First-principles data

| crystal | symmetry | case | lab value | method | remark | result |
|---|---|---|---|---|---|---|
| La4N3 | I4/mmm | - | - | DFT-PBEsol | - | formation energy -1.19 eV per atom |
| LaPdGe2Si | I4mm | +2% biaxial strain in the (100) plane, other dimensions held | - | DFT-PBEsol | doubtful | energy relative to the unstrained cell 10.00 meV/atom |
| ordered Si0.5Ge0.375Sn0.125 | P3m1 | - | - | hybrid DFT (HSE06) | - | formation energy 0.08 eV per atom |
| MgSeO | P2_13 | - | - | DFT (r2SCAN) | - | bulk modulus 86 GPa |
| VPd2Zn | P4/mmm | - | - | BLYP | - | density of states within about 0.2 eV of the Fermi level 0.749 states/eV per atom; mean Fermi velocity 3.559 10⁵ m/s |
| CuCN2 | Cmcm | - | a = 2.992, b = 6.178, c = 9.4 Å (diffraction, on the paper's own axes) | DFT-PBEsol | - | density 4.342 g/cm³; mean distance to the nearest neighbour 1.455 Å; lattice constant a 3.138 Å; lattice constant b 5.449 Å; lattice constant c 9.265 Å; mean distance from the Cu site to its 6 nearest neighbours 2.110 Å |
| CdKSbCl6 | P312 | -3% biaxial strain in the (0001) plane | - | SevenNet-0+D3(BJ) (machine-learned potential) | - | volume 29.8 Å³ per atom |
| BaIrGe | P4/nmm | - | - | SevenNet-0 (machine-learned potential) | - | lowest optical phonon at the zone centre (negative if imaginary) -40.02 cm⁻¹ |
| CuAl2 | I4_1/amd | - | - | DFT-PBEsol | without LO-TO splitting | highest zone-center phonon 324 cm⁻¹ |
| Mg4HgSSe4 | R3m | - | - | hybrid DFT (HSE06) | without LO-TO splitting | highest zone-center phonon 367 cm⁻¹ |
| NbLaO4 | I4_1/a | - | - | DFT (LDA) | doubtful: it includes the strain energy of another functional's geometry | formation energy -3.48 eV per atom |
| LiKAl2S4 | I-4 | - | - | hybrid DFT (HSE06) | - | computed band gap 4.59 eV |
| AlZnMgCa | F-43m | at 4.5 GPa | - | DFT (r2SCAN) | - | density of states within about 0.2 eV of the Fermi level 0.263 states/eV per atom; mean Fermi velocity 10.18 10⁵ m/s |
| YAgSSe | Cmm2 | - | - | PET-MAD-S 1.6 (machine-learned potential) | - | bulk modulus 62 GPa |
| Hf2TaWC4 | Cmmm | - | - | WC | doubtful: it includes the strain energy of another functional's geometry | formation energy -0.66 eV per atom |
| BaYbB2O6 | R-3 | - | - | DFT-PBEsol | - | bulk modulus 78 GPa |
| PbLa2SnO6 | R3 | - | - | MACE-MPA-0 (machine-learned potential) | - | volume 16.7 Å³ per atom |
| Cu3AgNi | Imm2 | - | - | DFT (r2SCAN) | - | density of states within about 0.2 eV of the Fermi level 0.417 states/eV per atom |
| CuSbSe2 | Pnma | on the lattice of CuSbS2 | - | DFT (r2SCAN) | - | computed smallest direct gap 1.222 eV |
| Na2KSb | Fm-3m | - | band gap 1.0 eV | HSE12 | - | computed band gap 1.63 eV |
| rocksalt ZrN | - | +2.4% uniaxial strain along [001] | unstrained ZrN (NaCl type, Fm-3m): band gap 0 eV (a metal, no gap) | revTPSS | - | computed band gap 0.00 eV |
| LaCaTeSe | R3m | - | - | TPSS | - | density of states within about 0.2 eV of the Fermi level 0.456 states/eV per atom; mean Fermi velocity 4.996 10⁵ m/s |
| Ta2BaO6 | P-31m | - | - | DFT (LDA) | without LO-TO splitting | highest zone-center phonon 776 cm⁻¹ |
| MoZrSnSe6 | R3 | - | - | BEEF-vdW | - | formation energy -0.61 eV per atom |
| Hg2CdSeTe2 | I-4m2 | - | - | Stillinger-Weber (force field) | - | lowest optical phonon at the zone centre (negative if imaginary) 50.53 cm⁻¹ |
| NbAlO4 | P2_12_12 | - | - | revTPSS | doubtful: it includes the strain energy of another functional's geometry | formation energy -2.76 eV per atom |
| rocksalt TiN | - | +2.4% shear strain between [001] and [110] | unstrained TiN (rock-salt (B1), Fm-3m): band gap 0 eV (a metal, no gap) | hybrid DFT (HSE06) | - | computed band gap 0.00 eV |
| Ni2ZrGe | P6_3/mmc | - | - | DFT-PBEsol | - | density of states within about 0.2 eV of the Fermi level 0.700 states/eV per atom; shear modulus (Hill average) 84.72 GPa; Young's modulus (Hill average) 219.7 GPa; elastic constant C11 305.9 GPa; elastic constant C12 145.9 GPa; elastic constant C13 108.0 GPa |
| AlInZn3Se3S3 | P1 | - | - | PBEsol+D3(BJ) | doubtful: it includes the strain energy of another functional's geometry | energy of mixing from Zn3InAlSe6 and Zn3InAlS6 in the R3 structure 3.584 meV/atom |
| Al3In2As2Sb3 | Imm2 | - | - | DFT (r2SCAN) | without LO-TO splitting | highest zone-center phonon 343 cm⁻¹ |
| MgCd5S6 | C2/m | - | - | DFT (r2SCAN) | - | computed smallest direct gap 1.003 eV |
| AlIrS | Pmn2_1 | - | - | DD-r2SCANH | - | computed smallest direct gap 1.427 eV |